{"compound": "Zr6CI12", "space_group": "R-3", "system": "element: C", "method": "a learned potential, harmonic, on a structure that the potential relaxed and DFT didn't", "wavenumber of the lowest-lying q = 0 optical phonon computed with an ML potential (negative for an unstable mode) [cm^-1]": 45, "highest Γ-point phonon frequency without LO-TO splitting (machine-learning potential) [cm^-1]": 620, "phonon ω_min over cell-doubling q (ML potential, < 0 if imaginary) [cm^-1]": 28, "imaginary soft-mode frequency from an ML potential (most negative value, 0 if none) [cm^-1]": 0, "phonon ω_max (MLIP) [cm^-1]": 622, "⟨ωph⟩ (ML potential) [cm^-1]": 143}
{"compound": "Na9Li3Fe6P8O32", "space_group": "R3, No. 146", "method": "a learned potential, harmonic, on a structure that the potential relaxed and DFT didn't", "wavenumber of the lowest-lying q = 0 optical phonon computed with an ML potential (negative for an unstable mode) [cm^-1]": 52, "highest Γ-point phonon frequency without LO-TO splitting (machine-learning potential) [cm^-1]": 1148, "phonon ω_max (MLIP) [cm^-1]": 1149}
{"compound": "YPtGa6", "space_group": "P4/mmm", "system": "element: Y", "method": "a learned potential, harmonic, on a structure that the potential relaxed and DFT didn't", "wavenumber of the lowest-lying q = 0 optical phonon computed with an ML potential (negative for an unstable mode) [cm^-1]": 33, "highest Γ-point phonon frequency without LO-TO splitting (machine-learning potential) [cm^-1]": 273, "phonon ω_min over cell-doubling q (ML potential, < 0 if imaginary) [cm^-1]": -53, "imaginary soft-mode frequency from an ML potential (most negative value, 0 if none) [cm^-1]": -53, "phonon ω_max (MLIP) [cm^-1]": 279}
{"compound": "NF3 (nitrogen(III) fluoride)", "space_group": "Pa-3, No. 205", "method": "a learned potential, harmonic, on a structure that the potential relaxed and DFT didn't", "wavenumber of the lowest-lying q = 0 optical phonon computed with an ML potential (negative for an unstable mode) [cm^-1]": -15, "highest Γ-point phonon frequency without LO-TO splitting (machine-learning potential) [cm^-1]": 1053, "phonon ω_min over cell-doubling q (ML potential, < 0 if imaginary) [cm^-1]": -6, "phonon ω_max (MLIP) [cm^-1]": 1053}
{"compound": "BaSn", "space_group": "Cmcm", "method": "a learned potential, harmonic, on a structure that the potential relaxed and DFT didn't", "wavenumber of the lowest-lying q = 0 optical phonon computed with an ML potential (negative for an unstable mode) [cm^-1]": 58, "highest Γ-point phonon frequency without LO-TO splitting (machine-learning potential) [cm^-1]": 146, "phonon ω_min over cell-doubling q (ML potential, < 0 if imaginary) [cm^-1]": 29, "imaginary soft-mode frequency from an ML potential (most negative value, 0 if none) [cm^-1]": 0, "phonon ω_max (MLIP) [cm^-1]": 146, "⟨ωph⟩ (ML potential) [cm^-1]": 86}
{"compound": "PF3 (trifluorophosphine)", "space_group": "P213, No. 198", "method": "a learned potential, harmonic, on a structure that the potential relaxed and DFT didn't", "wavenumber of the lowest-lying q = 0 optical phonon computed with an ML potential (negative for an unstable mode) [cm^-1]": 26, "highest Γ-point phonon frequency without LO-TO splitting (machine-learning potential) [cm^-1]": 893, "phonon ω_min over cell-doubling q (ML potential, < 0 if imaginary) [cm^-1]": -11, "phonon ω_max (MLIP) [cm^-1]": 909}
{"compound": "SrMn(CO3)2", "space_group": "P-31c", "method": "a learned potential, harmonic, on a structure that the potential relaxed and DFT didn't", "wavenumber of the lowest-lying q = 0 optical phonon computed with an ML potential (negative for an unstable mode) [cm^-1]": 76, "highest Γ-point phonon frequency without LO-TO splitting (machine-learning potential) [cm^-1]": 1451, "phonon ω_min over cell-doubling q (ML potential, < 0 if imaginary) [cm^-1]": 20, "imaginary soft-mode frequency from an ML potential (most negative value, 0 if none) [cm^-1]": 0, "phonon ω_max (MLIP) [cm^-1]": 1585, "⟨ωph⟩ (ML potential) [cm^-1]": 539}
{"compound": "TaB", "space_group": "Cmcm", "method": "a learned potential, harmonic, on a structure that the potential relaxed and DFT didn't", "wavenumber of the lowest-lying q = 0 optical phonon computed with an ML potential (negative for an unstable mode) [cm^-1]": 168, "highest Γ-point phonon frequency without LO-TO splitting (machine-learning potential) [cm^-1]": 604, "phonon ω_min over cell-doubling q (ML potential, < 0 if imaginary) [cm^-1]": 127, "imaginary soft-mode frequency from an ML potential (most negative value, 0 if none) [cm^-1]": 0, "phonon ω_max (MLIP) [cm^-1]": 673, "⟨ωph⟩ (ML potential) [cm^-1]": 373}
{"compound": "BiMgBS4", "space_group": "P4/nbm", "method": "a learned potential, harmonic, on a structure that the potential relaxed and DFT didn't", "wavenumber of the lowest-lying q = 0 optical phonon computed with an ML potential (negative for an unstable mode) [cm^-1]": 26, "highest Γ-point phonon frequency without LO-TO splitting (machine-learning potential) [cm^-1]": 618, "phonon ω_min over cell-doubling q (ML potential, < 0 if imaginary) [cm^-1]": -29, "imaginary soft-mode frequency from an ML potential (most negative value, 0 if none) [cm^-1]": -29, "phonon ω_max (MLIP) [cm^-1]": 627}
{"compound": "Fe2O3", "space_group": "C2/m", "method": "a learned potential, harmonic, on a structure that the potential relaxed and DFT didn't", "wavenumber of the lowest-lying q = 0 optical phonon computed with an ML potential (negative for an unstable mode) [cm^-1]": 108, "highest Γ-point phonon frequency without LO-TO splitting (machine-learning potential) [cm^-1]": 768, "phonon ω_min over cell-doubling q (ML potential, < 0 if imaginary) [cm^-1]": 59, "imaginary soft-mode frequency from an ML potential (most negative value, 0 if none) [cm^-1]": 0, "phonon ω_max (MLIP) [cm^-1]": 787, "⟨ωph⟩ (ML potential) [cm^-1]": 366, "expt.": "Fe2O3 (corundum-type alpha, R-3c): highest zone-centre phonon = 614 cm⁻¹ (powder, Raman)"}
{"compound": "La4Zr3GeO14", "space_group": "R-3m, No. 166", "method": "a learned potential, harmonic, on a structure that the potential relaxed and DFT didn't", "wavenumber of the lowest-lying q = 0 optical phonon computed with an ML potential (negative for an unstable mode) [cm^-1]": -30, "highest Γ-point phonon frequency without LO-TO splitting (machine-learning potential) [cm^-1]": 745, "phonon ω_min over cell-doubling q (ML potential, < 0 if imaginary) [cm^-1]": -26, "imaginary soft-mode frequency from an ML potential (most negative value, 0 if none) [cm^-1]": -30, "phonon ω_max (MLIP) [cm^-1]": 758}
{"compound": "barium indium oxide (BaInO)", "space_group": "P4/mmm, No. 123", "method": "a learned potential, harmonic, on a structure that the potential relaxed and DFT didn't", "wavenumber of the lowest-lying q = 0 optical phonon computed with an ML potential (negative for an unstable mode) [cm^-1]": 26, "highest Γ-point phonon frequency without LO-TO splitting (machine-learning potential) [cm^-1]": 377, "phonon ω_min over cell-doubling q (ML potential, < 0 if imaginary) [cm^-1]": -10, "imaginary soft-mode frequency from an ML potential (most negative value, 0 if none) [cm^-1]": -10, "phonon ω_max (MLIP) [cm^-1]": 415}
{"compound": "scandium carbide (Sc3C4)", "space_group": "P4/mmm, No. 123", "system": "element: C", "method": "a learned potential, harmonic, on a structure that the potential relaxed and DFT didn't", "wavenumber of the lowest-lying q = 0 optical phonon computed with an ML potential (negative for an unstable mode) [cm^-1]": 136, "highest Γ-point phonon frequency without LO-TO splitting (machine-learning potential) [cm^-1]": 1565, "phonon ω_min over cell-doubling q (ML potential, < 0 if imaginary) [cm^-1]": -16, "imaginary soft-mode frequency from an ML potential (most negative value, 0 if none) [cm^-1]": -16, "phonon ω_max (MLIP) [cm^-1]": 1574}
{"compound": "lanthanum beryllium oxide (La2BeO4)", "space_group": "P21/c, No. 14", "method": "a learned potential, harmonic, on a structure that the potential relaxed and DFT didn't", "wavenumber of the lowest-lying q = 0 optical phonon computed with an ML potential (negative for an unstable mode) [cm^-1]": 70, "highest Γ-point phonon frequency without LO-TO splitting (machine-learning potential) [cm^-1]": 844, "phonon ω_min over cell-doubling q (ML potential, < 0 if imaginary) [cm^-1]": 34, "imaginary soft-mode frequency from an ML potential (most negative value, 0 if none) [cm^-1]": 0, "phonon ω_max (MLIP) [cm^-1]": 875, "⟨ωph⟩ (ML potential) [cm^-1]": 363}
{"compound": "potassium vanadium tungsten oxide (KVWO6)", "space_group": "Cc, No. 9", "method": "a learned potential, harmonic, on a structure that the potential relaxed and DFT didn't", "wavenumber of the lowest-lying q = 0 optical phonon computed with an ML potential (negative for an unstable mode) [cm^-1]": 57, "highest Γ-point phonon frequency without LO-TO splitting (machine-learning potential) [cm^-1]": 981, "phonon ω_min over cell-doubling q (ML potential, < 0 if imaginary) [cm^-1]": 25, "imaginary soft-mode frequency from an ML potential (most negative value, 0 if none) [cm^-1]": 0, "phonon ω_max (MLIP) [cm^-1]": 1013, "⟨ωph⟩ (ML potential) [cm^-1]": 375}
{"compound": "niobium vanadium oxide (Nb3V5O20)", "space_group": "P4, No. 75", "method": "a learned potential, harmonic, on a structure that the potential relaxed and DFT didn't", "wavenumber of the lowest-lying q = 0 optical phonon computed with an ML potential (negative for an unstable mode) [cm^-1]": -162, "highest Γ-point phonon frequency without LO-TO splitting (machine-learning potential) [cm^-1]": 1031, "phonon ω_min over cell-doubling q (ML potential, < 0 if imaginary) [cm^-1]": -162, "imaginary soft-mode frequency from an ML potential (most negative value, 0 if none) [cm^-1]": -162, "phonon ω_max (MLIP) [cm^-1]": 1041}